According to r2SCAN+rVV10 with HSE06 band edges, the V_Si defect in monoclinic silicon(IV) selenide [P21/c, no. 14] (Wyck. 4e, frac. coords [0.16, 0.15, 0.28]) (remark: further charges may be stable) has a zero-phonon line for hole capture in charge state -1 of 2.18 eV, a relaxation energy for hole capture in charge state -1 of 1.11 eV, an average phonon energy ⟨ħω⟩ for hole trapping at a defect of charge -1 of 18 meV, a lower bound on the Huang–Rhys factor S for hole capture in charge state -1 of 60.7, a classical barrier for nonradiative hole capture in charge state -1 of 0.26 eV and an emission peak energy for radiative hole capture in charge state -1 of 1.07 eV.
At the r2SCAN meta-GGA level, a (100)-oriented surface of monoclinic Sc3Co2Si4 [C2/m, no. 12] (top layer a half layer of Sc, then Si) shows a directionally averaged tensile surface stress of 1.1 N/m.
Measurements on SnS (Pnma) find a formation enthalpy of -100 kJ/mol, or -0.52 eV per atom. According to r2SCAN+rVV10, herzenbergite (stannous sulfide) has a ΔEf of -0.5 eV atom⁻¹.
At the HSE06 hybrid DFT level, the V_Al defect in tetragonal CuZn2AlS4 [I-42m, no. 121] shows an E(0/-) - E_VBM of 1.21 eV, an E_CBM - E(0/-) of 1.88 eV, an E(-/2-) - E_VBM of 1.26 eV, an E_CBM - E(-/2-) of 1.82 eV, an E(2-/3-) - E_VBM of 1.76 eV and an E_CBM - E(2-/3-) of 1.32 eV.
According to r2SCAN meta-GGA, a (110)-oriented surface of orthorhombic CaNiPt [Imma, no. 74] (top layer a half layer of Ca, then NiPt) has an E_surf of 1.4 J/m^2.
According to r2SCAN+rVV10, monoclinic ordered Bi2Te2.5S0.5 [Cm, no. 8] has a theoretical 1L band gap of 1.29 eV, a theoretical monolayer direct band gap of 1.47 eV and a theoretical SOC-included band gap Eg of the monolayer of 0.42 eV.
At the r2SCAN+rVV10 with HSE06 band edges level, the V_Mg defect in tetragonal MgCdZn2Se4 [I-42m, no. 121] (at the defect's most favorable μ limit) (remark: further charges may be stable) shows a formation energy at the VBM for charge state +2 of 1.31 eV, a formation energy at the VBM for charge state 0 of 2.22 eV, a formation energy at the VBM for charge state -1 of 2.70 eV and a formation energy at the VBM for charge state -2 of 3.91 eV.
At the r2SCAN meta-GGA level, Ta and Zr on each other's sites in monoclinic Zr4Ta2C5 [C2/m, no. 12] (charge: 0) shows a site-exchange energy for two neighboring atoms of 0.20 eV.
According to r2SCAN meta-GGA, the (10-10) surface of Sc3IrGa3Si2 [P-62m] (ending in Sc over Si) has an E_surf of 1.4 J/m^2.
At the r2SCAN meta-GGA level, the V_Ca–Na_Ca center in cubic calcium difluoride (remark: Na_Ca–v_Ca(-3) may not be converged) shows an E(2-/3-) - E_VBM of 1.85 eV.
At the r2SCAN meta-GGA level, a (100)-oriented surface of monoclinic CrRh2Se4 [C2/m, no. 12] (top layer a half layer of Cr, then 2 Se) shows a directionally averaged tensile surface stress of 0.4 N/m.
At the r2SCAN with HSE06 band edges level, Zn on Li's site in Li4UO5 [I4/m] (in the growth that favours it most) (remark: further charges may be stable) shows a ΔHf (EF = E_VBM + Eg/2) of -0.20 eV.
According to r2SCAN with HSE06 band edges, interstitial H in kyanite (Al2SiO5) [P-1] (in the growth that favours it most) has a ΔHf (EF = E_VBM + Eg/2) of 1.80 eV.
At the HSE06 hybrid DFT level, the (001) surface of Ba5Bi2O9(O2) [C2] (ending in half a plane of O over Ba, O and 2 O, from the bulk band edges) shows an E_vac − E_CBM of 1.3 eV.
According to r2SCAN with HSE06 band edges, Si on Cu's site in Cu2SiSeS2 [Imm2] (remark: further charges may be stable) has an E(3+/+) - E_VBM of 0.12 eV, an E_CBM - E(3+/+) of 1.14 eV, an E(+/0) - E_VBM of 1.04 eV, an E_CBM - E(+/0) of 0.23 eV, an E(0/-) - E_VBM of 1.08 eV and an E_CBM - E(0/-) of 0.19 eV.
According to r2SCAN meta-GGA, a (100)-oriented surface of monoclinic Ni2FeSe4 [C2/m, no. 12] (top layer Ni, then Se) has a directionally averaged tensile surface stress of -0.4 N/m.
According to r2SCAN+U, a (110)-oriented surface of tetragonal iron(II) orthogermanate [I41/a, no. 88] (top layer Ge, then Fe2O4 and, on the other side, top layer Fe2O4, then Ge) has a mean specific surface energy of 1.21 J/m^2, an energy of occupied surface states above the valence band maximum of 0.44 eV, an unoccupied surface-state depth (Ec − Ess) of 0.61 eV and a mean tensile surface stress averaged over in-plane directions of 1.8 N/m.
At the r2SCAN+U level, Ni and O on each other's sites in rhombohedral Ni3(O2)4 [R-3, no. 148] (charge: 0) (remark: ends as another defect, in which an exchanged atom lies far from the site that it was given) shows a site-exchange energy for two neighboring atoms of 1.98 eV.
At the r2SCAN+rVV10 level, a (103)-oriented surface of monoclinic ordered Sb2Se1.5S1.5 [P21/m, no. 11] (top layer Se, then S (out of SbS2), SbSe, 2 Sb, SbS (out of SbS2) and Se) shows an E_surf of 0.3 J/m^2.
According to r2SCAN with HSE06 band edges, the Ba_Zn defect in tetragonal BaZnAsF [P4/nmm, no. 129] (at the defect's most favorable μ limit) has a ΔHf (EF = E_VBM + Eg/2) of 3.35 eV.
According to r2SCAN with HSE06 band edges, O vacancy in NaErO2 [C2/c] (site 8f at 0.21 0.44 0.21, in the growth that favours it most) has a ΔHf (EF = E_VBM + Eg/2) of 0.85 eV.
According to r2SCAN with HSE06 band edges, monoclinic Pb4O(BO3)(PO4) [P21/c, no. 14] has a p-type limit of EF − EV of 1.20 eV.
At the r2SCAN meta-GGA level, a (10-13)-oriented surface of trigonal YCuZnAs2 [P3m1, no. 156] (top layer ZnAs, then Y and, on the other side, top layer CuAs, then Y) shows a mean specific surface energy of 0.69 J/m^2 and a mean tensile surface stress averaged over in-plane directions of 0.1 N/m.
According to r2SCAN with HSE06 band edges, the Li_Zn defect in tetragonal ZnGa2GeN4 [I-42m, no. 121] (remark: further charges may be stable) has a 0–0 transition energy for electron capture starting from charge state 0 of 2.51 eV, a reorganization energy for electron capture by the q = 0 defect of 0.66 eV, an average phonon energy ⟨ħω⟩ for electron trapping at a defect of charge 0 of 56 meV, a Huang–Rhys factor (lower bound) for electron capture in the 0 charge state of 11.9, a classical barrier height Eb for radiationless electron capture at defect charge 0 of 1.29 eV and a PL band maximum ħω_max for radiative capture of a CBM electron in charge state 0 of 1.85 eV.
At the r2SCAN meta-GGA level, the neutral V_Mn defect in hexagonal Mn3Al10 [P63/mmc, no. 194] (under manganese-rich conditions) shows an unrelaxed formation energy E_f of 1.70 eV and a change in total magnetic moment of 2.8 Bohr magnetons.
At the r2SCAN with HSE06 band edges level, the P_i defect in cubic trimagnesium diphosphide (remark: further charges may be stable) shows a number of unpaired electrons in the +3 charge state of 0.00, a number of unpaired electrons in the 0 charge state of 1 and a number of unpaired electrons in the -1 charge state of 0.00.
At the DD-RSH-CAM level, Se vacancy in BiInSe3 [Cmc21] (site 4a at 0 0.08 0.34) (remark: further charges may be stable) shows an E(2+/0) - E_VBM of 1.20 eV and an E_CBM - E(2+/0) of 0.35 eV.
At the r2SCAN+rVV10 level, the (10-1) surface of SbTe2Se6 [C2/m] (ending in Se over Se, Te, Se and Sb) shows a shift of the outer Se atoms toward the vacuum, relative to the slab midplane of -0.11 Å.
According to r2SCAN+rVV10 with HSE06 band edges, the V_Al defect in cubic ordered Ga0.75Al0.25Sb [P-43m, no. 215] (remark: further charges may be stable) has a number of unpaired electrons in the -1 charge state of 2, a number of unpaired electrons in the -2 charge state of 1 and a number of unpaired electrons in the -3 charge state of 0.00.
According to r2SCAN with HSE06 band edges, the V_O defect in monoclinic Sr3MoO6 [P21/c, no. 14] (site 4e, (x, y, z) = (0.18, 0.05, 0.28), μ limit with the lowest defect E_form) (remark: further charges may be stable; From another starting structure this defect rearranged the whole cell, so a lower form exists, its energies are upper limits, and its levels may be wrong) has a ΔHf (EF = E_VBM + Eg/2) of -1.36 eV.
According to HSE06 hybrid DFT, a (0001)-oriented surface of rhombohedral barium cobalt arsenate [R-3, no. 148] (top layer a half layer of Ba, then O, from the bulk band edges) has a valence band maximum below the vacuum level of 5.0 eV.
At the r2SCAN on a learned potential's paths level, N vacancy (V_N) diffusion in orthorhombic ordered Ga0.5Al0.5N [Pmc21, no. 26] (ion charge: -3, path: the easiest) shows a diffusion energy barrier of 2.78 eV.